When Dy2FeCo2Ga9 (Cmcm) is calculated with PBE, the cell parameter a is 12.68 Å, the unit cell dimension b is 7.435 Å and the length of lattice vector c is 9.474 Å.
When γ-CuI (F-43m) (+1% biaxial strain in the (111) plane) is calculated with PBE (remark: doubtful), the cell parameter a is 6.136 Å, the ⟨dNN⟩ is 2.652 Å, the distance from iodine to the closest atom in its first coordination shell is 2.652 Å and the lattice strain Δd/d0 of the (111) planes is -0.729 %. As measured, unstrained CuI (marshite, sphalerite type, F-43m) has a = 6.051 Å (299 K, X-ray diffraction).
When Al6MoTi (P4/mmm) is calculated with PBEsol, the DOS near EF (about ±0.2 eV) is 0.364 states/eV per atom.
When AlTi3 (P6_3/mmc) (+0.5% uniaxial strain along [0001]) is calculated with r²SCAN+rVV10, the V/N is 16.5 A^3/atom. Experiment gives unstrained AlTi3 (P63/mmc) a volume of 16.72 Å³/atom (300 K, diffraction).
When Be4CdS4Te (R3m) is calculated with PBE, the CBM effective mass is 0.42 m0.
We ran PBE on CeVO4 (I41/amd) and found that its magnetization M is 0.17 Bohr magnetons per atom.
When IrNi2PtSi4 (Pm) (+1.2% biaxial strain in the (100) plane) is calculated with MACE-MPA-0 (machine-learned potential), the V/N is 13.8 A^3/atom.
We ran SevenNet-0 (machine-learned potential) on LiAuGa2 (Fm-3m) and found that its V/N is 16.4 A^3/atom.
We ran PET-OMat-S (machine-learned potential) on Cd4S2SeTe (Cm) (-1% biaxial strain in the (001) plane) and found that its strain energy Es is 1.113 meV atom⁻¹ and its avg. in-plane stress (+ = tension) is -0.620 GPa.
We ran PBEsol on Ba4BiAsSb2O12 (I4/mmm) (-1% uniaxial strain along [001]) and found that its V/N is 14.6 A^3/atom.
When InN6Sc4Y (Cm) (+1.2% shear strain between [010] and [001]) is calculated with HSE06, the calculated band gap is 1.68 eV.
When GeLi2O3 (Cmc2_1) (+0.5% biaxial strain in the (010) plane) is calculated with PBE (remark: doubtful), the harmonic mean of the directional hole effective masses is 2.952 m0.
When scheelite GeHfO4 is calculated with PBE (remark: doubtful: the k-points may have missed a band edge, or a crossing of bands), the CBM effective mass is 0.45 m0.
We ran optB86b-vdW on GeC (P63/mmc) and found that its CBM effective mass is 0.49 m0.
We ran PBEsol on MnTe (P6_3/mmc) (+1.5% shear strain between [0001] and [1-100]) (remark: doubtful) and found that its maximum distance from Mn to its first-shell neighbors is 3.120 Å.
We ran GLLB-SC on GaAlN2 (Cm) (-3.6% biaxial strain in the (100) plane) and found that its harmonic mean of the directional hole effective masses is 0.632 m0.
When Co2Fe4Mn (Fmm2) is calculated with MEAM (force field), the B0 is 186 GPa.
When MgO is calculated with LDA, the calculated Eg (direct) is 5.044 eV. Experiment gives it a band gap of 7.77 eV.
We ran PBEsol on ferroelectric LiO3Ta (-1% uniaxial strain along [11-20]) (remark: doubtful) and found that its CBM effective mass is 0.95 m0.
We ran PBE+D3(BJ) on ordered Ga2S1.5Se1.5 (P2/m) and found that its theoretical density is 4.964 g/cc, its ⟨dNN⟩ is 2.451 Å, its cell parameter a is 6.284 Å, its unit cell dimension b is 3.620 Å, its length of lattice vector c is 8.999 Å and its angle β between the conventional lattice vectors a and c is 90.29 degrees.
We ran RPBE on SSeTa (R3m) (remark: doubtful: it includes the strain energy of another functional's geometry) and found that its formation energy from the elements is -0.84 eV atom⁻¹.
When CSi (Cm) is calculated with PBEsol, the V/N is 10.6 A^3/atom. In experiments on CSi (R3m), the volume is 10.33 Å³/atom (diffraction).
We ran PET-OMat-S+D3(BJ) (machine-learned potential) on cubic perovskite O3SrTi and found that its V/N is 12.0 A^3/atom. Experimentally, it has a volume of 11.91 Å³/atom (diffraction).
When CuV2Se4 (Fd-3m) is calculated with SevenNet-l3i5 (machine-learned potential) (remark: not the ground state), the formation energy from the elements is -0.56 eV atom⁻¹.
When Bi2CrMnYb (P3m1) is calculated with PBE (remark: 4f moments left out), the DOS near EF (about ±0.2 eV) is 0.489 states/eV per atom, the spin polarization near the Fermi level is -52.64 % and the maximum site-projected spin moment is 3.874 μB.
We ran PBEsol on HgS4Se4Zn7 (Pm) (+1% biaxial strain in the (001) plane) and found that its harmonic mean of the directional hole effective masses is 0.324 m0.
We ran PBE on Pt4Ni4GeSi7 (Pm) (-2.4% biaxial strain in the (001) plane) and found that its calculated band gap is 0.00 eV.
When a sheet of SnO (+2.4% uniaxial strain in its plane, at right angles to a shortest lattice vector) is calculated with RPBE, the ionisation energy is 5.16 eV.
We ran PBE on AlCu2InO4 (P-3m1) (on the lattice of Cu2GaAlO4) (remark: without LO-TO splitting) and found that its top zone-centre optical mode is 827 cm-1.
When IrPt7 (Cmmm) (-0.5% biaxial strain in the (001) plane) is calculated with PBEsol, the DOS near EF (about ±0.2 eV) is 1.639 states/eV per atom, the strain energy Es is 0.744 meV atom⁻¹ and the avg. in-plane stress (+ = tension) is -1.632 GPa.
We ran PBE on Rh3Cu3In2 (R-3m) (on the lattice of Rh3Cu3Al2) and found that its DOS near EF (about ±0.2 eV) is 0.635 states/eV per atom.
We ran r²SCAN+rVV10 on Pd5SeZn (P4/mmm) (on the lattice of Pd5CdSe) and found that its calculated band gap is 0.00 eV.